First-principles data

hybrid DFT (HSE06) gives P substituting for O in Mg2GeO4 [Fd-3m] (1 in 32) a calculated widest DOS gap near the Fermi level E_F of 1.500 eV, a calculated HOMO-LUMO gap of 0.809 eV, a net spin magnetic moment per cell of 1 Bohr magnetons and a largest local spin magnetic moment μ_spin of 0.375 Bohr magnetons. In the lab, Mg2GeO4 (spinel, Fd-3m) shows an optical gap of 5.1 eV (film, spectroscopic ellipsometry). vdW-DF3-opt1 gives Mo4GaGeC2(11-20) [P-6m2, No. 187] (7.7 Å film) a calculated band gap E_g of 0.00 eV. r²SCAN+D3(BJ) predicts that BaIn2Ga2 [I4/mmm, No. 139] (remark: doubtful: it includes the strain energy of another functional's geometry) has an enthalpy of formation of -0.52 eV atom⁻¹. r²SCAN+rVV10 predicts that Mn3FeCo4 [P4/mmm, No. 123] has an electronic density of states near the Fermi level (within about 0.4 eV) of 0.644 states/eV per atom, a spin polarization near the Fermi level of 55.46 % and a largest local spin magnetic moment μ_spin of 3.182 Bohr magnetons. r²SCAN+rVV10 gives In3SnBi [P-1] an electronic density of states near the Fermi level (within about 0.4 eV) of 0.382 states/eV per atom. hybrid DFT (HSE06) predicts that cubic InN has a calculated widest DOS gap near the Fermi level E_F of 0.563 eV and a calculated HOMO-LUMO gap of 0.563 eV. As measured, InN (F-43m) has a band gap of 0.61 eV (zincblende, direct). r²SCAN+SOC predicts that Cu4BiP10 [R3m, No. 160] has an electronic density of states near the Fermi level (within about 0.4 eV) of 0.149 states/eV per atom. DFT (r2SCAN) predicts that La3YCo2In2 [Cm, No. 8] has an electronic density of states near the Fermi level (within about 0.4 eV) of 0.667 states/eV per atom and a mixing enthalpy with respect to Cmcm La2CoIn and Cmcm Y2CoIn of -5.408 meV/atom. r²SCAN+SOC predicts that Nb replacing Zr in ZrTiMo2C4 [P-1, No. 2] (1 in 4) has an electronic density of states near the Fermi level (within about 0.4 eV) of 0.308 states/eV per atom. DFT (r2SCAN) gives Zr4IrGa [I422, No. 97] an electronic density of states near the Fermi level (within about 0.4 eV) of 0.980 states/eV per atom. hybrid DFT (HSE06) gives alpha-PbO2 [Pbcn, No. 60] a calculated widest DOS gap near the Fermi level E_F of 0.403 eV and a calculated HOMO-LUMO gap of 0.403 eV. As measured, PbO2 (β, P42/mnm) has an optical gap of 1.7 eV. DFT (PBEsol) gives Zr2Ta3Ge4(010) [P21/c, No. 14] (3.5 Å film) a work function of 4.20 eV. r²SCAN+rVV10 gives CrGaSe3 [P21/m] a cell volume per atom of 23.5 A^3/atom. As measured, CrGaSe3 (Pnma) has a volume of 23.41 Å³/atom (diffraction). hybrid DFT (HSE06) predicts that a neutral Ta-on-W antisite (site 1 of 2) in a sheet of Ta2W2MoS10 (30-atom cell, from the pure elements) (remark: doubtful: it includes the strain energy of another functional's geometry) has an E_f of -0.75 eV. DFT (r2SCAN) gives Ba3MgZn5Sb6 [P31m, No. 157] a D_calc of 5.572 g/cm³, a mean nearest-neighbor separation of 2.885 angstrom, a unit cell dimension a of 7.989 angstrom, a length of lattice vector c of 8.055 angstrom, an average distance between Zn and its 4 nearest neighbours of 2.760 angstrom and an average distance between Mg and its 4 nearest neighbours of 2.832 angstrom. hybrid DFT (HSE06) gives the (010) surface of Mg2CdS3 [Fdd2] (6.0 Å film) a surface energy per unit area of 0.55 J/m2. PET-OMAD-S (machine-learned potential) gives LaTa2Ru3 [P4/mmm, No. 123] an elastic stiffness coefficient c44 of 31.38 GPa, a VRH Poisson's ratio of 0.342, a longitudinal wave speed c_L in a polycrystal of 4.431 km s⁻¹, a transverse sound velocity v_t of the polycrystalline aggregate of 2.173 km s⁻¹ and a Debye temperature Θ_D from the average sound velocity of 279.8 K. HSE12s predicts that ScPdIn2(001) [Cmcm, No. 63] (14.5 Å film) (remark: doubtful: it includes the strain energy of another functional's geometry) has a surface energy per unit area of 1.34 J/m2. DFT (r2SCAN) predicts that Hf3Zr6N(010) [Cmc21, No. 36] (8.4 Å film) has an electronic density of states near the Fermi level (within about 0.2 eV) of 0.988 states/eV per atom. LDA+U gives GdH2O2Cl [P21/m, No. 11] a largest local spin magnetic moment μ_spin of 6.865 Bohr magnetons. r²SCAN+rVV10 gives Nb2Mo3 [R-3m, No. 166] an enthalpy of formation of -0.12 eV atom⁻¹. hybrid DFT (HSE06) gives Cu4Mg2SiGeSe4S4 [Amm2, No. 38] a cell volume per atom of 20.8 A^3/atom. DFT (r2SCAN) predicts that Hf2NbMo3 [R-3m] has an electronic density of states near the Fermi level (within about 0.4 eV) of 0.675 states/eV per atom. hybrid DFT (HSE06) predicts that Sc5P4O [I4] has an electronic density of states near the Fermi level (within about 0.4 eV) of 0.166 states/eV per atom. DFT (PBEsol) gives a neutral vacant O site in K2FeO6I [Fm-3m, No. 225] (40-atom cell) (remark: not the ground state; doubtful: the moment doesn't fit the electron count, so bands are partly filled on this k-mesh) a net spin magnetic moment per cell of 18.89 Bohr magnetons and a largest local spin magnetic moment μ_spin of 3.725 Bohr magnetons. HSEsol predicts that a (010) film of BeZnS2 (about 12 Å thick ({10-10} on the underlying hexagonal axes)) has a calculated band gap E_g of 4.15 eV. DFT (PBEsol) predicts that a slab cut parallel to the (11-20) plane of SrLaZn2Si2 (about 8 Å thick (on the ordered crystal's own axes)) has an electronic density of states near the Fermi level (within about 0.2 eV) of 0.552 states/eV per atom. DFT-LDA gives 9R-BaGeO3 [R-3m] a CBM effective mass of 0.33 m₀. MACE-MPA-0 (machine-learned potential) gives AgCu3Ni2Sn2 [R-3m, No. 166] (remark: without LO-TO splitting) an ω_max(Γ) of 186 cm⁻¹. hybrid DFT (HSE06) predicts that a neutral In-on-Ni antisite (site 2 of 2) in Ni6InSb [P-6m2, No. 187] (24-atom cell, from the pure elements) (remark: doubtful: it includes the strain energy of another functional's geometry) has an E_f of 0.69 eV. DFT (PBEsol) gives WCo2Ni(100) [I4/mmm, No. 139] (7.2 Å film) a surface energy per unit area of 3.44 J/m2. PET-MAD-S 1.6+D3(BJ) (machine-learned potential) predicts that Ag4Cu4Ti2SeS7 [C2, No. 5] (close pair) has a pair interaction energy (negative = attractive) of -0.004 eV.